When LuAu₂GaS₄ in I4̄ is calculated with DFT (r2SCAN), the formation energy is -0.82 eV/atom.
When Y2ZrN3 in P-3m1 is calculated with DFT (PBEsol), the elastic stiffness c33 is 391.6 GPa, the elastic stiffness c44 is 156.6 GPa, the Drude plasma energy ħω_p averaged over directions is 4.834 eV, the free-carrier plasma energy in the ab plane is 5.236 eV, the Drude ħω_p (c-axis component) is 3.908 eV and the directionally averaged resistivity–mean free path product is 17.11 10⁻¹⁶ Ω m².
When Ta₄NbWC₃ in P3m1 is calculated with r2SCAN+SOC, the formation energy is -0.61 eV/atom.
When Hf₂GaN in R3m (at 7.5 GPa) is calculated with DFT (r2SCAN), the relative volume change is -4.033 %.
When Hg₄SiGe₃Te₄ in P3m1 (-1.5% biaxial strain in the (0001) plane) is calculated with PET-OMat-S (machine-learned potential) (remark: without LO-TO splitting), the ω_max(Γ) is 230 cm⁻¹.
When TaFe₂Ni in P4/mmm (at 2.5 GPa) is calculated with AM05, the volume is 11.8 Å^3/atom.
We ran DFT (PBEsol) on La₃SnO in Pm3̄m (+1.6% biaxial strain in the (001) plane) (remark: without LO-TO splitting) and found that its ω_max(Γ) is 367 cm⁻¹.
When Ba₂N₂Br in C2/c (-2.4% uniaxial strain along [100]) is calculated with DFT (LDA), the DOS within ~0.2 eV of E_F is 0.466 states/eV per atom.
We ran DFT (r2SCAN) on SrLaPt₂P₂ in P3̄m1 and found that its volume is 21.6 Å^3/atom.
We ran DFT (r2SCAN) on ScCo in Pm-3m (remark: without LO-TO splitting) and found that its ω_max(Γ) is 221 cm⁻¹.
When In₄Al₂P₃Sb₃ in P3m1 (+1.6% uniaxial strain along [11-20]) is calculated with sX-LDA, the theoretical energy gap is 0.00 eV.
When CrVO4-type TlPO₄ is calculated with PET-OMAD-S (machine-learned potential), the volume is 13.2 Å^3/atom. Measurements on it find a volume of 12.73 Å³/atom (diffraction).